Calculated properties

| formula | space group | system | theory | remark | result | lab value |
|---|---|---|---|---|---|---|
| trigonal YLuAl₂O₆ | No. 164 | +2% biaxial strain in the (10-10) plane | PBEsol | - | me* 0.37 m_e | - |
| cubic K₃RbNa₄Se₄ | No. 215 | - | PBE0 | - | calculated Eg 3.64 eV | - |
| trigonal NaHgB₂C₂ | No. 164 | - | rVV10 | - | density of states within about 0.2 eV of the Fermi energy 0.269 states/eV per atom | - |
| trigonal Ag₂CuAl | No. 156 | at 2.5 GPa | r2SCAN | doubtful: the k-mesh, or the interpolation on it, may be too coarse | density of states within about 0.2 eV of the Fermi energy 0.186 states/eV per atom; mean Fermi speed 10.99 10⁵ m/s | - |
| Pb2InNbO6 | Amm2 | - | MACE-MPA-0 (machine-learned potential) | - | shear modulus (VRH average) 31.23 GPa; E_VRH 83.06 GPa | - |
| GaSbSTe₂ | - | two-dimensional structure | SevenNet-l3i5+D3(BJ) (machine-learned potential) | without LO-TO splitting | top zone-centre optical mode 264 1/cm | - |
| YTaO4 | P-4m2 | - | HSE06+D3(BJ)-ATM | - | calculated smallest direct gap 4.349 eV | YTaO4 (C2/c): optical gap = 5.0 eV (single crystal, absorption edge from Tauc plots of polarized transmittance) |
| hexagonal Lu₂InGaO₆ | No. 187 | - | MACE-MPA-0+D3(BJ) (machine-learned potential) | - | softest optical mode frequency at q = 0 (negative if unstable) -54.14 1/cm | - |
| beta-Ge₃N₄ | - | +3.6% uniaxial strain along [1-100] | PBEsol | - | calculated Eg 1.87 eV | - |
| TiTaNbSi6 | P2 | - | SevenNet-l3i5 (machine-learned potential) | - | softest optical mode frequency at q = 0 (negative if unstable) 106.5 1/cm | - |
| rhombohedral NaYF₄ | No. 166 | - | PBE | doubtful; without LO-TO splitting | top zone-centre optical mode 442 1/cm | - |
| trigonal Re₄S₂Se₃Te₃ | No. 156 | - | PBE | - | density of states within about 0.4 eV of the Fermi energy 0.803 states/eV per atom | - |